Computed values

DFT-r2SCAN gives Sc2LaO4 [Cmcm, orthorhombic] a rigidity modulus of 88 GPa and a Young modulus of 225 GPa.
DFT-r2SCAN predicts that Ru3OsGa4Al4 [P4mm] has a crystallographic density Dx of 8.83 g/cm^3, an energy relative to competing phases of 41 meV/atom, an E_coh of 4.93 eV/atom and a DOS at the Fermi level of 0.03 per eV per atom.
DFT-r2SCAN gives CuSiP2 [I-42d, tetragonal] a total magnetic moment per atom of 0.00 μB per atom.
G0W0 with spin-orbit coupling gives Ni2In-type cesium platinide a theoretical bandgap of 1.23 eV.
HSE06+D3 predicts that Ca2Si (dicalcium silicide) [P63/mmc, hexagonal] has a heat of formation of 0.01 eV/atom. Experimentally, Ca2Si (Pnma) has a formation enthalpy of -168 kJ/mol (powder, 298 K, Knudsen effusion mass spectrometry and microbalance).
HSE06+D3 predicts that Zn2GeSiAs4 [I-42m, tetragonal] has a heat of formation of -0.17 eV/atom.
DFT-HSE06 predicts that LiVS2 [P63/mmc] has a theoretical Eg (direct) of 1.48 eV.
DFT-r2SCAN predicts that the (121) surface of Be2GeS4 [I-4] (remark: may be polar) has a surface energy γ of 0.75 J m-2.
DFT-r2SCAN predicts that ramsdellite titania [Pnma, orthorhombic] has an average volume per atom of 11.3 Å³ per atom. In experiments on it, the volume is 11.43 Å³/atom (diffraction).
DFT-HSE06 predicts that Cs2LiBiO3 [P21/m] has an average volume per atom of 25.5 Å³ per atom.
DFT-r2SCAN gives Zn2SrSb2(01-12) [P-3m1, trigonal] a surface energy γ of 0.46 J m-2.
DFT-r2SCAN gives Gd2O3 (gadolinium(III) oxide) [Pnma, orthorhombic] a crystallographic density Dx of 8.90 g/cm^3, an energy relative to competing phases of 103 meV/atom and an E_coh of 6.93 eV/atom. When Gd2O3 (Ia-3) is measured, the density is 7.407 g/cm³ (291 K, pycnometry).
r2SCAN+U predicts that LiNbO3-type magnesium metatitanate [R3c, rhombohedral] has an energy relative to competing phases of 22 meV/atom.
DD-r2SCANH with spin-orbit coupling gives AuZnCuI4 [I-4, tetragonal] a DD-r2SCANH minimum direct gap minus fundamental gap of 0.00 eV.
r2SCAN+rVV10 gives the (310) surface of Sr4Bi3 [I-43d] a surface energy γ of 0.64 J m-2.
phonons at Γ and the response to a field (r2SCAN+rVV10) gives PdBa4As2 [Cc, monoclinic] a DC dielectric constant specified in the AMSET settings of 26.1 and an effective PO phonon energy ħω_PO of 16 meV.
DFT-r2SCAN gives Th4LuLa2N7(1-12) [P1, triclinic] a surface energy γ of 1.11 J m-2.
DFT-r2SCAN predicts that CaWO4 (calcium tungsten oxide) [P2/c, monoclinic] has a crystallographic density Dx of 6.27 g/cm^3 and an E_coh of 6.41 eV/atom. Experiment gives CaWO4 (scheelite, I41/a) a density of 6.11 g/cm³.
DFT-r2SCAN predicts that RhAgS2 [R-3m, rhombohedral] has a rigidity modulus of 25 GPa and a Young modulus of 70 GPa.
DFT-r2SCAN gives PtHfO4 [P2/m] a total magnetic moment per atom of 0.00 μB per atom.
DFT-r2SCAN gives BeAl2Se4 [Pmn21] an ε∞ (r2SCAN) of 5.51.
anisotropic Eliashberg theory in r2SCAN gives Al4Be [I4/m, tetragonal] (spin-orbit: if heavy) a r2SCAN superconducting critical temperature from the anisotropic Eliashberg equations with any spin–orbit coupling (SOC) correction applied of 3.4 K.
HSEsol predicts that In3AuPd2Ti3Li2 [Imm2, orthorhombic] has a heat of formation of -0.51 eV/atom.
DFT-r2SCAN gives Ni4MgAs2 [P42/mnm, tetragonal] a ρph(300 K) along the best-conducting direction (r2SCAN) of 22.51 μΩ cm.
r2SCAN+rVV10 predicts that AlSiP3 [Pnma] has a heat of formation of -0.32 eV/atom.
DFT-HSE06 gives NaKHF [R3m, rhombohedral] a theoretical Eg (direct) of 5.90 eV.
DFT-r2SCAN gives SnGa2BaO6(131) [C2/m, monoclinic] an ionization potential (IP) of 5.93 eV.
DFT-r2SCAN gives Rh2Si [Fm-3m, cubic] a √⟨v_F²⟩ of 7.85 10⁵ m/s, an unscreened plasma frequency along a of 7.89 eV, an intraband plasma frequency for b-axis polarisation of 7.89 eV and a plasma frequency for light polarized along c of 7.89 eV.
DFT-r2SCAN gives Hg8Na [I4/mmm, tetragonal] a crystallographic density Dx of 11.52 g/cm^3, an energy relative to competing phases of -1 meV/atom, an E_coh of 0.64 eV/atom and a DOS at the Fermi level of 0.20 per eV per atom.
DFT-HSE06 gives VMg2O3 [Immm, orthorhombic] (temperature: 300, grain: 20) (remark: without scattering by spins) a highest principal lattice thermal conductivity at 300 K from the Peierls–Boltzmann equation with the HSE06 hybrid functional of 36.59 W/(m K), an isotopically pure mean κL at 300 K (HSE06, BTE) of 34.57 W/(m K), a κL along a at 300 K (HSE06, BTE) of 36.59 W/(m K), a HSE06 phonon thermal conductivity in the b direction at 300 K from Boltzmann transport theory of 29.56 W/(m K) and a κL along c at 300 K (HSE06, phonon BTE) of 32.73 W/(m K).
DFT-r2SCAN predicts that Al5SiP4 [R3m] has a total magnetic moment per atom of 0.00 μB per atom.
r2SCAN+rVV10 gives the (100) surface of ZnB2Se4 [Pc] (remark: may be polar) a surface energy γ of 0.62 J m-2.